Calculated properties

When KNaSbH (No. 156) is calculated with HISS, the Debye temperature from elastic constants is 171.2 K.
We ran SCAN+rVV10 on the zinc indium titanium oxide ZnIn2TiO6 (No. 146) (ε_[0001] = -4.5%, uniaxial) and found that its energy relative to the unstrained structure is 13.14 meV per atom and its σ_uniaxial (tensile > 0) is -7.917 GPa.
We ran BEEF-vdW on MnTe2 (manganese ditelluride) (No. 164) and found that its bulk modulus B is 27 GPa. In experiments on MnTe2 (Pa-3), the bulk modulus is 34.6 GPa (high-pressure neutron powder diffraction).
We ran r²SCAN on AlPS2Se2 (P1) and found that its volume is 24.8 Å³/atom.
We ran r²SCAN on Ca2Nb2O7 (calcium pyroniobate) (No. 12) (remark: without LO-TO splitting) and found that its highest-frequency Γ mode without LO–TO splitting is 879 1/cm.
We ran PET-OMat-S (machine-learned potential) on Ga7N2P2As3 (No. 160) (+1.5% (0001) biaxial strain) (remark: without LO-TO splitting) and found that its highest-frequency Γ mode without LO–TO splitting is 559 1/cm.
We ran r²SCAN on the barium scandium oxide BaSc2O2 (No. 139) (remark: without LO-TO splitting) and found that its highest-frequency Γ mode without LO–TO splitting is 547 1/cm.
We ran r2SCAN+rVV10 on Zr4S3Se2Te3 (No. 156) and found that its volume is 26.4 Å³/atom.
When the Ir-Pt-Al compound IrPt2Al2 (No. 164) is calculated with HSE, the bulk modulus B is 205 GPa.
We ran OFR2 on rhombohedral aluminum fluoride and found that its volume is 10.6 Å³/atom. In experiments on it, the volume is 10.92 Å³/atom (diffraction).
We ran r²SCAN on the Rh-Sn compound RhSn2 (No. 225) and found that its volume is 21.3 Å³/atom. Measurements on RhSn2 (I4/mcm) find a volume of 19.25 Å³/atom (diffraction).
When the strontium silver copper silicide SrAgCuSi2 (No. 22) is calculated with r²SCAN, the D(E) averaged from about 0.4 eV below to about 0.4 eV above E_F is 0.315 states/eV per atom.
We ran r²SCAN on the barium platinum germanide BaPt3Ge2 (No. 191) and found that its direction-averaged ω_p is 5.453 eV, its intraband plasma frequency ω_p (E ∥ ab) is 4.134 eV, its ħω_p,c is 7.418 eV, its ρ_0λ averaged over transport directions is 13.20 10⁻¹⁶ Ω m², its ab-plane ρ × λ is 18.45 10⁻¹⁶ Ω m² and its ρλ along the c-axis is 8.420 10⁻¹⁶ Ω m².
When the Ti-Cu-Al compound TiCuAl3 (No. 156) is calculated with optB86b-vdW, the volume is 16.5 Å³/atom.
We ran vdW-DF on BiSbSTeSe (No. 8) (+2% biaxial (100) strain at constant perpendicular cell length) and found that its calculated energy band gap is 0.42 eV.
We ran r²SCAN on the strontium calcium oxide SrCa3O4 (No. 221) (+3% biaxial (001) strain at constant perpendicular cell length) and found that its energy relative to the unstrained structure is 20.06 meV per atom and its average in-plane stress (tensile positive) is 6.668 GPa.
We ran HISS on the yttrium aluminum silicide Y2AlSi2 (No. 71) (+1% (001) biaxial strain) and found that its volume is 20.4 Å³/atom. Measurements on unstrained Y2AlSi2 (Immm) find a volume of 20.17 Å³/atom (diffraction).
When Ta3C2P (No. 194) is calculated with HSE, the D(E) averaged from about 0.4 eV below to about 0.4 eV above E_F is 0.267 states/eV per atom.
We ran PET-OMAD-S (machine-learned potential) on the lithium strontium nitride Li4SrN2 (No. 141) and found that its bulk modulus B is 57 GPa.
When the V-W compound VW2 (No. 139) is calculated with r²SCAN, the a-axis length is 3.106 angstrom, the lattice parameter c is 9.285 angstrom, the density ρ is 15.52 g/cm³, the mean nearest-neighbor separation is 2.676 angstrom, the shortest V–neighbor distance in the first coordination shell is 2.676 angstrom and the largest V–ligand distance in the first coordination shell is 2.676 angstrom.
We ran HISS on NbCuZn2 (P4/mmm) and found that its lowest ω_opt(Γ) (< 0 if imaginary) is 136.5 1/cm.
We ran HSE on K2TiF6 (potassium hexafluorotitanate) (No. 225) and found that its density ρ is 2.685 g/cm³, its mean nearest-neighbor separation is 2.113 angstrom, its a-axis length is 8.406 angstrom and its mean bond length between the K site and its 12 nearest neighbours is 2.981 angstrom. Experiment gives it a = 8.32 Å (cubic, high-temperature phase, formed at 300-350 C). Experiment gives K2TiF6 (P-3m1) a density of 3.012 g/cm³ (relative density).
When CdZn2S2Se (No. 21) (+1.5% (001) biaxial strain) is calculated with HISS, the lowest ω_opt(Γ) (< 0 if imaginary) is 39.07 1/cm.
We ran AK13 on Mg2Zn3S4Se (No. 160) and found that its effective mass of electrons is 0.37 m_e.
We ran PET-MAD-S 1.6 (machine-learned potential) on Sc3As2S (Immm) (-3% biaxial strain in the (100) plane, other dimensions held) and found that its lowest ω_opt(Γ) (< 0 if imaginary) is 107.2 1/cm.
When the Y-Co-Al compound YCoAl2 (No. 63) is calculated with GGA-PBEsol, the volume is 17.2 Å³/atom.
When ZnIn2S2Se2 (No. 1) (under 6 GPa pressure) is calculated with HSE, the calculated direct band gap is 2.264 eV.
When CoPS4 (No. 12) is calculated with rVV10, the formation enthalpy is -0.40 eV per atom.
We ran GGA-PBEsol on W2N (ditungsten nitride) (No. 194) and found that its D(E) averaged from about 0.2 eV below to about 0.2 eV above E_F is 0.622 states/eV per atom.
When AlSb (aluminum antimonide) (No. 194) (-2% (0001) biaxial strain) is calculated with HSEsol, the D(E) averaged from about 0.2 eV below to about 0.2 eV above E_F is 0.290 states/eV per atom, the mean carrier speed at the Fermi energy is 8.169 10⁵ m/s and the average in-plane stress (tensile positive) is -2.434 GPa.
When CsScTe2 (P63/mmc) is calculated with r²SCAN, the hole effective mass (harmonic mean over directions) is 0.383 m_e.
We ran r²SCAN on In3GaPSb3 (No. 160) (under 1.5 GPa pressure) and found that its lowest ω_opt(Γ) (< 0 if imaginary) is 28.58 1/cm.